Simulation summary

LiRbSe [P-6m2] was studied in revPBE0, where its calculated bandgap energy equals 3.89 eV.

Within HSE06, Ta3Cu [P4/mmm] is found to have a calculated bandgap energy of 0.00 eV.

Ba4OSe3 [R-3m] was studied in HSE06, where its calculated bandgap energy equals 2.79 eV.

Zn3PdY3Si2 [P-62m] was studied in r2SCAN+rVV10, where its calculated bandgap energy equals 0.00 eV.

Within PBEsol+D3, HgCd2Mg2Te5 [Imm2] is found to have a calculated bandgap energy of 0.93 eV.

Within r2SCAN, Mg4ZnO5 [Immm] (-1% biaxial strain in the (010) plane) is found to have a calculated bandgap energy of 4.20 eV.

Pd2ZrSr [P4/mmm] was studied in rMS-RPBEl, where its calculated bandgap energy equals 0.00 eV.

Within HSE06, AlGaB3N5 [R3m] is found to have a calculated bandgap energy of 3.66 eV.

Within HSE06, In3NO3 [R-3m] is found to have a calculated bandgap energy of 1.36 eV.

MgAl2O4 spinel [Fd-3m] (+1.6% uniaxial strain along [110], other dimensions held) was studied in HSE06, where its calculated bandgap energy equals 6.98 eV.

TiLaSiGe2 [I-4m2] was studied in r2SCAN, where its calculated bandgap energy equals 0.00 eV.

Within r2SCAN, strontium thioaluminate [I422] is found to have a calculated bandgap energy of 4.34 eV.

Al4As2PSb [I-4] (on the lattice of Ga4As2PSb) was studied in HISS+SOC, where its calculated bandgap energy equals 1.80 eV.

Within mBJ, CuSrH3 [Cmc21] is found to have a calculated bandgap energy of 1.97 eV.

IrNi3 [Pm-3m] was studied in AM05, where its calculated bandgap energy equals 0.00 eV.

Al3GaN4 [P3m1] (-1.2% uniaxial strain along [0001]) was studied in DD-r2SCANH, where its calculated bandgap energy equals 5.60 eV. As measured, Al0.75Ga0.25N (alloy, wurtzite, P63mc) has a band gap of 5.25 eV (film, 300 K, deep-UV photoluminescence).

Al3AuSc2 [Pmm2] was studied in HSE06, where its calculated bandgap energy equals 0.00 eV.

Bi2BaNa4 [R-3m] was studied in vdW-DF-cx (remark: doubtful: the gap is so narrow that the bands may be crossed or inverted), where its calculated bandgap energy equals 0.13 eV.

Within HSE06, SnV3 [P4/mmm] is found to have a calculated bandgap energy of 0.00 eV. In experiments on SnV3 (A15, Pm-3n), the band gap is 0 eV (a metal, no gap).

ZnRu2V [P4/mmm] (-1% uniaxial strain along [110]) was studied in SCAN, where its calculated bandgap energy equals 0.00 eV.

Within evGW0@r2SCAN, rhombohedral potassium metaniobate is found to have a calculated bandgap energy of 3.97 eV.

Within HSE06, W2SeS2Te [Cm] is found to have a calculated bandgap energy of 0.90 eV.

Rb3KCsF5 [Cm] was studied in r2SCAN50+SOC, where its calculated bandgap energy equals 11.13 eV.

InV3 [Cmmm] was studied in HSE06, where its calculated bandgap energy equals 0.00 eV. Experimentally, InV3 (phase not stated) has a band gap of 0 eV (a metal, no gap).